According to DFT-LDA, a neutral Mg-on-Y antisite defect in Y3MgN (No. 221) (40-atom supercell) has an average DOS within approximately ±0.4 eV of the Fermi level of 0.864 states/eV per atom.

According to r2SCAN meta-GGA, BiInAu2Ba (No. 119) has an average DOS within approximately ±0.2 eV of the Fermi level of 0.479 states/eV per atom.

According to r2SCAN meta-GGA, a (100)-oriented Ag2ClBr surface (No. 42) (film thickness 5.6 Å) has a surface energy per unit area of 0.15 J/m2.

At the GGA-PBEsol level, a (100)-oriented Ni2LaSbN surface (No. 63) (film thickness 3.8 Å) shows a surface energy per unit area of 1.15 J/m2.

At the HSEsol level, a neutral B interstitial in Sr3Ta2O7 (I4/mmm) (24-atom cell) shows an average DOS within approximately ±0.4 eV of the Fermi level of 0.054 states/eV per atom.

At the GGA-PBEsol level, a neutral Tl interstitial in TlK2AsCl6 (No. 146) (30-atom supercell) shows a M_tot per cell of 1 μB and a largest atomic spin magnetic moment of 0.298 μB.

According to r2SCAN+D3(BJ), Cl substituting for S (site 2 of 3) in Re2S3Te (P-1) (1 in 18) has a cell parameter a of 6.487 Å, a unit cell dimension b of 6.632 Å, a unit-cell parameter c of 6.710 Å, an average bond length at the dopant site (3 nearest neighbors) of 2.546 Å and an atomic volume change ΔΩ/Ω_0 of 0.166 %.

At the MACE-MPA-0 (machine-learned potential) level, Al3CuNd (No. 107) shows a mean atomic volume of 19.1 Å3/atom.

At the SevenNet-l3i5 (machine-learned potential) level, a neutral Cu-on-Ga antisite defect in Sn2GaCuO6 (No. 146) (relative to the pure elements, supercell of 40 atoms) shows an E_form of 2.37 eV.

At the r2SCAN meta-GGA level, a (110)-oriented Mo5WTa4 surface (No. 123) (film thickness 4.5 Å) shows a WF of 4.57 eV.

At the mBEEF level, a neutral Sb interstitial in Ge2SbSe3 (No. 2) (relative to the pure elements, supercell of 36 atoms) (remark: doubtful: it includes the strain energy of another functional's geometry) shows an E_form of 1.33 eV.

At the GGA-PBEsol level, a (0001) thin film of Nb2Ta2Hf (thickness ≈ 10 Å, indices referred to the ordered cell) shows a cell parameter a of 4.700 Å, an average nearest-neighbor distance ⟨d_NN⟩ of 2.735 Å and a vertical distance between the top and bottom atoms of 7.844 Å.

According to MS2, In2B2As3Sb (No. 1) has an average DOS within approximately ±0.4 eV of the Fermi level of 0.206 states/eV per atom.

At the r2SCAN meta-GGA level, the (11-20) surface of Sc4Zn3Al (R-3m) (11.7 Å film) shows an average nearest-neighbor distance ⟨d_NN⟩ of 2.844 Å, a geometric slab thickness excluding atomic radii of 9.705 Å and a minimum atomic pair distance r_min of 2.767 Å.

According to GGA-PBEsol, monoclinic ZrO2 (P21/c) has a cell parameter a of 5.128 Å, a unit cell dimension b of 5.212 Å and a unit-cell parameter c of 5.295 Å. When it is measured, a = 5.151, b = 5.212, c = 5.317 Å (high-resolution neutron powder diffraction, on the paper's own axes).

At the GFN1-xTB (tight binding) level, a substitutional As impurity at the Si site (site 4 of 11) in Si11C (No. 156) (doped with 9.09% arsenic) shows an average DOS within approximately ±0.4 eV of the Fermi level of 0.386 states/eV per atom.

At the r2SCAN meta-GGA level, SnZn5Ca3Li3 (No. 44) (remark: doubtful: the cell and its end members may not have kept one structure) shows a formation energy referenced to the Immm phases of Ca6Zn5Sn and Li6Zn5Sn of 54.13 meV atom⁻¹.

At the r2SCAN meta-GGA level, Al6RhIrNb4 (No. 164) shows an enthalpy of formation of -0.70 eV/atom.

According to GGA-PBEsol, Ga6Nb4TiHf (No. 12) has a v_L (polycrystal) of 4.993 km s⁻¹, an isotropic aggregate V_S of 2.445 km s⁻¹ and a Debye temperature (elastic) of 323.6 K.

At the r2SCAN meta-GGA level, a neutral Ta vacancy (site 2 of 3) in W6Ta5Hf (No. 12) (relative to the pure elements, supercell of 24 atoms) shows an E_form of 4.96 eV.

At the r2SCAN meta-GGA level, a neutral Ru-on-Pt antisite in RuPtAgAl (F-43m) (32-atom cell) shows an avg. 1NN radial relaxation around the defect (+ outward, − inward) of -0.004 Å and a maximum host-atom displacement of 0.024 Å.

At the GW (G0W0@HSE06) level, AlGaSiO5 (Cmc21) shows a theoretical E_g of 7.28 eV.

According to HSE06 hybrid DFT, a (101)-oriented Au2PtMg3 surface (No. 123) (film thickness 9.1 Å) (remark: doubtful: it includes the strain energy of another functional's geometry) has a surface energy per unit area of 1.22 J/m2.

At the GGA-PBEsol level, a neutral Ne interstitial defect in OsBaTeO6 (No. 149) (27-atom supercell) shows a theoretical energy gap between occupied and unoccupied states of 0.369 eV.

According to GGA-PBEsol, Cs4CdHgTe4 (I222) has an effective mass of electrons of 0.27 m0.

According to r2SCAN meta-GGA, a neutral Ga vacancy (next to 2 As and 2 Sb) in Al6Ga2As5Sb3 (No. 8) (32-atom supercell) (remark: doubtful) has a theoretical maximum gap around the Fermi energy of 0.307 eV.

According to GGA-PBEsol, Au3Pt2Y3 (No. 157) has an average DOS within approximately ±0.4 eV of the Fermi level of 0.563 states/eV per atom.

According to r2SCAN+D3(BJ)-ATM, a neutral Te-on-Cd antisite defect (site 1 of 3) in Cd3Mg3S2Te4 (No. 1) (relative to the pure elements, supercell of 36 atoms) has an E_form of 2.61 eV.

According to PET-OMAD-S (machine-learned potential), Ir2Sc12Te3Se (No. 174) has a mean atomic volume of 20.9 Å3/atom.

At the optPBE-vdW level, the (110) surface of Ga2SiSe (I-42d) (10.0 Å film) (remark: doubtful: it includes the strain energy of another functional's geometry) shows a surface energy per unit area of 0.71 J/m2.

According to EV93, N substituting for O (site 1 of 4) in LiYbW2O8 (P2/c) (1 in 32) has an average DOS within approximately ±0.4 eV of the Fermi level of 0.122 states/eV per atom.

According to rVV10, a sheet of orthorhombic CuGeO3 (Pmma) (1 layer) (remark: not the ground state; doubtful) has a theoretical E_g of 0.25 eV. Experiment gives bulk CuGeO3 (Pmma) an optical gap of 3.5 eV (roughly, at an unstated temperature, from the absorption edge).